* Cd2MgZnS2Se2 [Fmm2]: PBEsol E_form -0.79 eV/atom
* rock-salt chromium(III) nitride [Fm-3m], neutral vacancy on the N sublattice (V(N)), calculated in a cell of 32 atoms: PBEsol (remark: not the ground state; doubtful: the cells may be in different spin or electronic states, so their differences needn't come from the stated change) density of states N(E) averaged over approximately E_F ± 0.4 eV 0.571 states/eV per atom, degree of spin polarisation around E_F 18.87 %, total spin moment per cell 13.34 μ_B, maximum atom-resolved spin moment 2.405 μ_B
* SnReS4 [P-6m2], neutral vacancy on the S sublattice (V(S)) (next to 3 Sn), 24-atom supercell, referenced to the pure elements: PET-OMat-S (machine-learned potential) (remark: doubtful: it includes the strain energy of another functional's geometry) formation enthalpy 0.78 eV
* zinc-blende cadmium(II) selenide (110) surface, 6.6 Å thick film: PBE CBM depth below vacuum 4.21 eV [experiment: CdSe (P63mc): electron affinity 4.95 eV (approximate value)]
* FeCo2Pd3 [Cm]: EAM (force field) bulk modulus B_0 175 GPa
* Ag3Sb [Pmmn], (100) surface, 12.0 Å film: PBE+D3(BJ) (remark: doubtful: it includes the strain energy of another functional's geometry) E_surf 0.97 J/m^2
* Ru2Cl3Br3 [Amm2], neutral Br-on-Cl antisite defect (Br(Cl)) (site 1 of 2), 32-atom supercell, referenced to the pure elements: r2SCAN (remark: doubtful: it includes the strain energy of another functional's geometry) formation enthalpy 0.29 eV
* Ta3NbS7Se [P3m1], neutral S vacancy (site 6 of 7), 36-atom cell, from the pure elements: PBE+D3(BJ) formation enthalpy 2.99 eV
* V2RuCoSi2 (100) surface [Pmn21], 7.4 Å thick film: BLYP work function φ 4.34 eV
* niobium(IV) selenide [P63/mmc], free-standing 2D crystal, 2-layer-thick film: PBE+D3(BJ) work function φ 5.56 eV [experiment: NbSe2 (P63/mmc): work function 5.9 eV]
* zinc-blende indium monoantimonide (110) surface, 7.0 Å thick film: LDA valence band maximum below the vacuum level 4.71 eV [experiment: ionisation energy 4.77 eV (single crystal, (110) face, photoelectric threshold)]
* SrPtSb [P-6m2], neutral Sb-on-Pt antisite defect (Sb(Pt)), biaxial ε_∥ = +0.75%, (0001) plane in the ordered lattice's basis, cell size 24 atoms, μ_i at pure-element values: PBEsol formation enthalpy 1.09 eV